* ordered ZnSe<sub>0.5</sub>Te<sub>0.5</sub> in P3m1, #156, Sb-for-Te substitution (site 3 of 4), 1 of 12 replaced: r2SCAN+rVV10 (remark: doubtful: the moment doesn't fit the electron count, so bands are partly filled on this k-mesh) total magnetic moment per cell 0.551 μB, largest on-site spin moment 0.082 μB
* CdZn3STe3 in Amm2: GGA-PBEsol average volume per atom 27.1 Å^3/atom
* ordered CuIn<sub>0.5</sub>Al<sub>0.5</sub>Te<sub>2</sub> in I-42m, #121, (100) surface plane, slab thickness = 12.2 Å: WC CBM depth below vacuum 3.65 eV
* Ca<sub>2</sub>RuH<sub>6</sub> in Fm-3m, #225, (111) surface plane, slab thickness = 4.1 Å: r2SCAN+D3(BJ)-ATM calculated electronic band gap 3.03 eV
* Ir<sub>3</sub>Ni<sub>7</sub> in C2/m, #12, (100) surface plane, slab thickness = 12.6 Å: r²SCAN average nearest-neighbor distance 2.464 angstrom, film thickness (nucleus to nucleus) 11.17 angstrom, minimum interatomic distance 2.396 angstrom
* W<sub>2</sub>FeB<sub>2</sub> in P4/mbm, #127, Al-for-B substitution, 1 of 12 replaced: LDA near-Fermi-level density of states (DOS, window half-width ≈ 0.4 eV) 0.605 states/eV per atom, spin polarisation in the vicinity of the Fermi level -31.12 %, total magnetic moment per cell 9.057 μB, largest on-site spin moment 1.486 μB
* SrRhGeSi<sub>2</sub> in I4mm, #107, Ga-for-Si substitution, 1 of 10 replaced: r2SCAN+SOC near-Fermi-level density of states (DOS, window half-width ≈ 0.4 eV) 0.374 states/eV per atom
* TaPt<sub>2</sub> in I4/mmm, #139: GGA-PBEsol bulk modulus 278 GPa
* TaRuCu<sub>2</sub> in I4/mmm, #139, (100) surface plane, slab thickness = 5.4 Å: r²SCAN E<sub>surf</sub> 2.82 J m-2
* In7AlAs8 in I-4m2, neutral As-on-In antisite (site 3 of 3), 32-atom cell: GGA-PBEsol calculated energy of the lowest unoccupied state relative to the highest occupied state 0.000 eV
* AuAg<sub>5</sub> in Pm, #6: r2SCAN-L near-Fermi-level density of states (DOS, window half-width ≈ 0.4 eV) 0.281 states/eV per atom
* magnesium orthogermanate in Fddd, #70, (001) surface plane, slab thickness = 8.1 Å: HSE06 CBM depth below vacuum 3.21 eV
* Y<sub>4</sub>Pd<sub>3</sub>Cu in Pmm2, #25, Sr-for-Y substitution (next to 7 Pd), 1 of 16 replaced: r²SCAN near-Fermi-level density of states (DOS, window half-width ≈ 0.4 eV) 0.642 states/eV per atom
* Tl<sub>6</sub>SePo<sub>2</sub> in C2/m, #12, (100) surface plane, slab thickness = 8.9 Å: GGA-PBEsol (remark: doubtful) WF 4.15 eV
* B2 TiCo in Pm-3m, Mo substituting for Ti, 1 in 16: r²SCAN near-Fermi-level density of states (DOS, window half-width ≈ 0.4 eV) 0.603 states/eV per atom, spin polarisation in the vicinity of the Fermi level 60.40 %, total magnetic moment per cell 16.03 μB, largest on-site spin moment 1.467 μB
* SnNb2O6 in C2/c, (001) surface, 5.6 Å film: HSE06 (remark: doubtful: the cells may differ in a second way, such as a distortion that only some of them made, so their differences needn't come from the stated change) calculated electronic band gap 4.15 eV [expt.: bulk SnNb2O6 (C2/c): band gap 2.3 eV]
* MnAg<sub>3</sub>Se<sub>4</sub> in I-42m, #121, (100) surface plane, slab thickness = 8.8 Å: GGA-PBEsol near-Fermi-level density of states (DOS, window half-width ≈ 0.2 eV) 0.349 states/eV per atom, spin polarisation in the vicinity of the Fermi level 61.65 %, largest on-site spin moment 3.166 μB
* MgLa<sub>2</sub>ZrO<sub>6</sub> in P2<sub>1</sub>/c, #14, Sr-for-La substitution, 1 of 8 replaced: r²SCAN total magnetic moment per cell 1 μB, largest on-site spin moment 0.066 μB
* CoAg<sub>2</sub>Cu in R3m, #160, (11-20) surface plane, slab thickness = 5.4 Å: r²SCAN WF 4.20 eV
* La5CSe4 in I4, neutral H interstitial, 40-atom cell: optPBE-vdW near-Fermi-level density of states (DOS, window half-width ≈ 0.4 eV) 0.510 states/eV per atom
* Cu2InAlO4 in Pmma, Ag substituting for Cu (site 1 of 2), 1 in 8: r²SCAN energy of substitution 0.54 eV
* Mg2Zn3S4Se in Imm2: GGA-PBEsol bulk modulus 67 GPa
* CaCuIn in P31m, #157, neutral Cu antisite on the In site, calculated in a cell of 27 atoms: r²SCAN average outward relaxation of the first-neighbor shell around the defect -0.059 angstrom, largest displacement of a host atom 0.084 angstrom
* In2V2O7 in C2/m, (110) surface, 10.3 Å film: r²SCAN CBM depth below vacuum 4.61 eV
* Sc2Zr2O7 in C2/m, (110) surface, 5.3 Å film: r²SCAN E<sub>surf</sub> 1.10 J m-2
* Mg<sub>3</sub>Pb<sub>12</sub>Te<sub>2</sub>S<sub>10</sub>Se<sub>3</sub> in Cm, #8, middle dopant pair: r²SCAN pair binding energy (negative = bound) -0.028 eV
* perovskite strontium hafnium sulfide, (100) surface plane, slab thickness = 7.0 Å: r²SCAN VBM depth below vacuum 6.23 eV
* Ti<sub>2</sub>WIn in P4/mmm, #123, neutral vacant In site, calculated in a cell of 32 atoms: GGA-PBEsol near-Fermi-level density of states (DOS, window half-width ≈ 0.4 eV) 0.746 states/eV per atom
* Ta9As2Te16 in P1, middle pair: HSE06+D3(BJ) near-Fermi-level density of states (DOS, window half-width ≈ 0.4 eV) 0.277 states/eV per atom
* SrMg5Te6 in C2/m: PET-OMAD-S+D3(BJ) (machine-learned potential) formation energy from the elements -0.98 eV atom⁻¹
* SrIn5 in P6/mmm, (10-10) surface, 17.9 Å film: GGA-PBEsol near-Fermi-level density of states (DOS, window half-width ≈ 0.2 eV) 0.564 states/eV per atom
* ScNiAl<sub>4</sub> in P2<sub>1</sub>/m, #11, (110) surface plane, slab thickness = 3.8 Å: BEEF-vdW (remark: doubtful: it includes the strain energy of another functional's geometry) E<sub>surf</sub> 1.64 J m-2